| Compound | Symmetry | Method | Bulk elastic modulus [GPa] | expt. |
|---|---|---|---|---|
| Fe4Si3Ge | No. 229 | PET-OMat-S (machine-learned potential) | 224 | - |
| WSrCa2O6 | No. 12 | Hartree-Fock | 117 | - |
| Pd3AgTa2 | No. 6 | DFT (r2SCAN) | 205 | - |
| KHSe | No. 160 | DFT (r2SCAN) | 14 | - |
| Co4LuY3C4 | No. 121 | MACE-MPA-0 (machine-learned potential) | 149 | - |
| Zr6Ga2Al | P-62m | PET-OMAD-S (machine-learned potential) | 98 | - |
| Pt2SnSe6 | No. 164 | rVV10 | 48 | - |
| RbTaSe2 | P-6m2 | DFT (PBEsol) | 65 | - |
| CdPbSTe | No. 160 | PET-OMAD-S (machine-learned potential) | 20 | - |
| Cd2AgBO4 | No. 121 | PET-OMat-S (machine-learned potential) | 117 | - |
| Hg4MgSTe4 | No. 44 | MACE-MPA-0 (machine-learned potential) | 37 | - |
| Hg2AtBr3 | Cm | rVV10 | 14 | - |
| GaZrHf | No. 129 | DFT (PBEsol) | 114 | - |
| Al6Zn2Rh | No. 189 | hybrid DFT (HSE06) | 90 | - |
| AuKCl2 | No. 194 | HISS+SOC | 10 | - |
| Hf2KN3 | No. 164 | PET-OMat-S (machine-learned potential) | 131 | - |
| SnKAs | No. 160 | MACE-MPA-0 (machine-learned potential) | 26 | - |
| TiFe3CoAu | R3m | MACE-MPA-0 (machine-learned potential) | 167 | - |
| AlCdBa | No. 139 | PET-OMAD-S (machine-learned potential) | 27 | - |
| CaCd3Ru2Zn6 | R3m | PET-OMAD-S (machine-learned potential) | 102 | - |
| YEu4Ba | No. 123 | SevenNet-l3i5 (machine-learned potential) | 15 | - |
| InScY2N4 | No. 123 | DFT (PBEsol) | 176 | - |
| ZnKCsSiTe4 | No. 23 | DFT (PBEsol) | 19 | - |
| Al3P2As | No. 31 | DFT (PBEsol) | 82 | - |
| CdCu2SiTe2S2 | No. 42 | MACE-MPA-0+D3(BJ) (machine-learned potential) | 63 | - |
| orthorhombic FeB4 | - | DFT (r2SCAN) | 287 | bulk modulus 252 GPa (orthorhombic Pnnm, 300 K, single crystal X-ray diffraction in diamond anvil cell) |
| TiNbMo2 | Pm | DFT (PBEsol) | 207 | - |
| PbMg6O8 | No. 225 | PBEsol+D3(BJ) | 135 | - |
| CdBaAsH | No. 129 | hybrid DFT (HSE06) | 38 | - |
| NiV | No. 11 | MEAM (force field) | 195 | - |
| W5Mo3 | P-4m2 | PET-MAD-S 1.6 (machine-learned potential) | 228 | - |
| InScSSe | No. 160 | DFT (r2SCAN) | 33 | - |